Ti₂SiN [R3̄m], biaxially strained by +2.25% in the (112̄0) plane by DFT-r2SCAN => lattice constant c 19.98 Å, density 4.444 g/cm³, mean distance to the nearest neighbour 2.248 Å, shortest distance from Si to its first shell of neighbours 2.741 Å, longest distance from Si to its first shell of neighbours 3.021 Å, strain normal to the (11-20) plane -1.928 %
Sr₂AgO₄ [I4/mmm], +0.5% uniaxial deformation along [100] by DFT-PBE => lattice constant c 12.45 Å, density 5.489 g/cm³, mean distance to the nearest neighbour 2.157 Å, shortest distance from Sr to its first shell of neighbours 2.421 Å, longest distance from Sr to its first shell of neighbours 2.919 Å, mean transverse strain -0.086 %
NbOCl₃ [P4̄2₁m], +1.2% uniaxial deformation along [100] by r2SCAN+D3(BJ) => lattice constant c 3.879 Å, density 3.105 g/cm³, mean distance to the nearest neighbour 2.135 Å, shortest distance from Nb to its first shell of neighbours 1.783 Å, longest distance from Nb to its first shell of neighbours 1.783 Å, mean transverse strain -0.299 % [lab value: unstrained NbOCl3 (P-421m): a = 10.896, c = 3.948 Å (diffraction); unstrained NbOCl3 (P42/mnm): density 3.05 g/cm³]
Cs2SbCl6 [I41/amd], -1.5% biaxial strain in the (100) plane by DFT-PBEsol => lattice constant c 20.32 Å, density 3.675 g/cm³, mean distance to the nearest neighbour 2.752 Å, shortest distance from Cs to its first shell of neighbours 3.563 Å, longest distance from Cs to its first shell of neighbours 3.710 Å, strain normal to the (100) plane 1.289 % [lab value: unstrained Cs2SbCl6 (I41/amd): a = 10.465, c = 21.009 Å (powder neutron diffraction)]
ZnSnS₂ [P4mm] by rev-vdW-DF2 (remark: doubtful) => lattice constant c 3.891 Å
TiCoNiSi₆ [I4mm], +1.5% uniaxial deformation along [100] by DFT-PBE => lattice constant c 19.05 Å, density 4.293 g/cm³, mean distance to the nearest neighbour 2.357 Å, shortest distance from Co to its first shell of neighbours 2.274 Å, longest distance from Co to its first shell of neighbours 2.352 Å, mean transverse strain -0.430 %
InGa₄Sb₅ [R3m], biaxially strained by -2% in the (0001) plane by DFT-PBEsol => lattice constant c 54.27 Å, density 5.763 g/cm³, mean distance to the nearest neighbour 2.644 Å, shortest distance from Ga to its first shell of neighbours 2.634 Å, longest distance from Ga to its first shell of neighbours 2.646 Å, strain normal to the (0001) plane 1.042 %
Zn₅Se₂Te₃ [R3m], biaxially strained by +1% in the (101̄0) plane by DFT-PBE => lattice constant c 52.48 Å, density 5.248 g/cm³, mean distance to the nearest neighbour 2.577 Å, shortest distance from Te to its first shell of neighbours 2.640 Å, longest distance from Te to its first shell of neighbours 2.691 Å, strain normal to the (10-10) plane -0.745 %
Bi₂VAsO₈ [I4̄], biaxially strained by -0.8% in the (110) plane by DFT-PBE => lattice constant c 11.72 Å, density 7.146 g/cm³, mean distance to the nearest neighbour 1.852 Å, shortest distance from V to its first shell of neighbours 1.742 Å, longest distance from V to its first shell of neighbours 1.746 Å, strain normal to the (110) plane 0.739 %
Cu4Mn4PAs3 [Amm2] by DFT-PBEsol (remark: not the ground state) => lattice constant c 12.69 Å, density 7.750 g/cm³, mean distance to the nearest neighbour 2.369 Å
WHfSe₂Te₂ [P6̄m2], -1% uniaxial deformation along [112̄0] by r2SCAN+D3(BJ) => lattice constant c 13.73 Å, density 8.690 g/cm³, mean distance to the nearest neighbour 2.701 Å, shortest distance from Se to its first shell of neighbours 2.581 Å, longest distance from Se to its first shell of neighbours 2.594 Å, mean transverse strain 0.282 %
GaAlP₂ [P4̄m2], -0.75% uniaxial deformation along [100] by DFT-PBE => lattice constant c 5.520 Å, density 3.166 g/cm³, mean distance to the nearest neighbour 2.379 Å, shortest distance from Ga to its first shell of neighbours 2.383 Å, longest distance from Ga to its first shell of neighbours 2.388 Å
VTaC₂ [P6̄], biaxially strained by +1.2% in the (112̄0) plane by DFT-PBE => lattice constant c 5.954 Å, density 9.578 g/cm³, mean distance to the nearest neighbour 2.071 Å, shortest distance from Ta to its first shell of neighbours 2.148 Å, longest distance from Ta to its first shell of neighbours 2.255 Å, strain normal to the (11-20) plane -1.582 %
Sc2FeO3S [P-6m2] by DFT-PBEsol (remark: doubtful) => lattice constant c 10.48 Å
Bi₃Se₄ [R3̄m], -0.8% uniaxial deformation along [11̄00] by PBE+D3(BJ) => lattice constant c 36.70 Å, density 7.894 g/cm³, mean distance to the nearest neighbour 2.905 Å, shortest distance from Se to its first shell of neighbours 2.856 Å, longest distance from Se to its first shell of neighbours 3.153 Å, mean transverse strain 0.449 % [lab value: unstrained Bi3Se4 (R-3m): a = 4.22, c = 40.4 Å (diffraction)]
Ru4Ge3Si [R3], -1% biaxial strain in the (11-20) plane by DFT-PBE => lattice constant c 8.249 Å, density 9.571 g/cm³, mean distance to the nearest neighbour 2.436 Å, shortest distance from Ge to its first shell of neighbours 2.447 Å, longest distance from Ge to its first shell of neighbours 3.070 Å, strain normal to the (11-20) plane 0.739 %
In₅P₄Sb [R3m], biaxially strained by +2% in the (112̄0) plane by DFT-PBEsol => lattice constant c 53.26 Å, density 4.894 g/cm³, mean distance to the nearest neighbour 2.595 Å, shortest distance from Sb to its first shell of neighbours 2.746 Å, longest distance from Sb to its first shell of neighbours 2.860 Å, strain normal to the (11-20) plane -1.447 %
BaCo₂Bi₂O [P4/mmm], biaxially strained by -2.25% in the (001) plane by DFT-PBE (remark: doubtful) => lattice constant c 9.528 Å
ZrGeSi₂O₈ [C2] by DFT-PBEsol (remark: doubtful) => lattice constant c 7.378 Å
MgZn3O4 [R3m], -1.5% biaxial strain in the (10-10) plane by DFT-PBE => lattice constant c 31.47 Å, density 4.858 g/cm³, mean distance to the nearest neighbour 1.987 Å, shortest distance from Mg to its first shell of neighbours 1.977 Å, longest distance from Mg to its first shell of neighbours 1.983 Å, strain normal to the (10-10) plane 1.537 %
Fe₆PtNi [P4/mmm], +1.5% uniaxial deformation along [110] by DFT-PBEsol (remark: doubtful) => lattice constant c 6.036 Å
Pd₈PI [P4̄], -1% uniaxial deformation along [110] by DFT-PBE => lattice constant c 5.929 Å, density 10.14 g/cm³, mean distance to the nearest neighbour 2.405 Å, shortest distance from Pd to its first shell of neighbours 2.345 Å, longest distance from Pd to its first shell of neighbours 2.421 Å, mean transverse strain 0.401 %
LuTaO₄ [P4̄m2] by DFT-PBEsol (remark: doubtful) => lattice constant c 5.293 Å
La₃Ti₂AlO₉ [P4/mmm], biaxially strained by +2% in the (100) plane by DFT-r2SCAN => lattice constant c 11.90 Å, density 6.264 g/cm³, mean distance to the nearest neighbour 2.091 Å, shortest distance from O to its first shell of neighbours 1.882 Å, longest distance from O to its first shell of neighbours 2.071 Å, strain normal to the (100) plane -1.278 %